Simulation summary

| Formula | Symmetry | System | Method | Remark | Result | experiment |
|---|---|---|---|---|---|---|
| Pb₃ZnS₄ | R-3m | at 0.5 GPa | DFT-PBEsol | - | unit-cell edge length a 3.990 Å; lattice constant c 39.69 Å; density ρ 7.422 g/cm³; average nearest-neighbor distance 2.800 Å; min. Pb–1NN distance 2.905 Å; distance from Pb to its farthest first-shell neighbor 2.931 Å | - |
| Au₄InBi | R3 | -3% (0001) biaxial strain | DFT-PBEsol | - | V/N 20 Å^3/atom | - |
| Li₂OsFeN₆ | R-3 | at 4 GPa | DFT-PBE | - | density of electronic states g(E) within roughly 0.2 eV on either side of the Fermi level 0.560 states/eV per atom; largest atomic spin magnetic moment 1.056 μ_B; spin polarization near E_F 26.78 % | - |
| B2 TiZn | - | under biaxial strain of +1.6% in the (001) plane, other dimensions fixed | DFT-PBEsol | without LO-TO splitting | top zone-centre optical mode 220 cm-1 | - |
| Bh CoPt | - | at 4 GPa | DFT (LDA) | - | density of electronic states g(E) within roughly 0.2 eV on either side of the Fermi level 0.994 states/eV per atom; ⟨v_F⟩ 3.647 10⁵ m/s; spin polarization near E_F -62.89 %; largest atomic spin magnetic moment 1.840 μ_B | CoPt (CuAuI type, P4/mmm) at ambient pressure: ordered moment = 1.6 μB (for Co, atomically ordered) |
| W₂S₃Se | P-6m2 | ordering with P-6m2 symmetry, 20% of pairs unlike | SevenNet-l3i5 (machine-learned potential) | doubtful: it includes the strain energy of another functional's geometry | formation energy from the elements -0.7 eV atom⁻¹ | - |
| MgIrAs2 | R3m | - | PET-MAD-S 1.6 (machine-learned potential) | - | V/N 23 Å^3/atom | - |
| Ta₃VO₁₀ | Pm | - | PET-OMAD-S (machine-learned potential) | - | V/N 13 Å^3/atom | - |
| VRuNiSi | I-4m2 | at 16 GPa | DFT-PBE | - | calculated energy gap 0.0 eV | - |
| cubic perovskite cesium calcium chloride | Pm-3m | +3% (110) biaxial strain | PET-MAD-S 1.6+D3(BJ) (machine-learned potential) | - | lowest zone-centre optic mode frequency (negative when imaginary) 39.16 cm-1 | - |
| Ta3CN2 | Imm2 | Imm2 order with 50% unlike pairs | DFT-PBE | - | V/N 11 Å^3/atom | - |
| SnZrO₃ | Pm-3m | - | DFT-PBE | - | V/N 15 Å^3/atom | - |
| PbHfMoO₆ | F-43m | - | PET-MAD-S 1.6 (machine-learned potential) | - | lowest zone-centre optic mode frequency (negative when imaginary) -90.74 cm-1 | - |
| Cu₂PbPAs | P4mm | at 4 GPa | DFT-PBE | - | volume change -6.080 % | - |
| PbSrTi₂O₆ | Amm2 | - | DFT-PBE | doubtful | hole effective mass (harmonic mean over directions) 0.946 m₀ | - |
| Ga₃AlO₆ | Cm | under biaxial strain of +3% in the (001) plane, other dimensions fixed | HSE06@PBE | - | calculated E_g^dir 3.963 eV | Al0.5Ga1.5O3 (alloy, monoclinic beta, C2/m): band gap = 5.15 eV (film, XPS energy loss onset) |
| Ga₅P₃As₂ | R3m | - | PET-OMAD-S (machine-learned potential) | - | V/N 21 Å^3/atom | - |
| NbW3Se8 | Pmm2 | +1.2% uniaxial strain along [100] | PBE+D3(BJ) | - | V/N 20 Å^3/atom | - |
| ReIrCu2As6 | R-3 | at 4 GPa | revPBE | - | calculated energy gap 0.0 eV | - |
| CdZn₃Te₄ | Cm | - | DFT (LDA) | - | calculated energy gap 0.8 eV | - |
| defect chalcopyrite mercury gallium selenide | I-4 | -3% (110) biaxial strain | GLLB-SC | - | hole effective mass (harmonic mean over directions) 0.281 m₀ | - |
| WMoTe4 | - | sheet | r2SCAN+rVV10 | - | work function Φ 4.7 eV | - |
| Fe₃CoPdNi | P4mm | - | EAM (force field) | doubtful: it relaxed to a cell whose proportions differ from the given one's by over 8% | V/N 12 Å^3/atom | - |
| L21 Rh₂CuSn | - | - | DFT-PBE | - | density of electronic states g(E) within roughly 0.2 eV on either side of the Fermi level 0.401 states/eV per atom; ⟨v_F⟩ 5.081 10⁵ m/s; Voigt–Reuss–Hill shear modulus 64.56 GPa; aggregate Young's modulus Y (VRH) 172.9 GPa; elastic constant C11 224.9 GPa; elastic constant C12 156.0 GPa | - |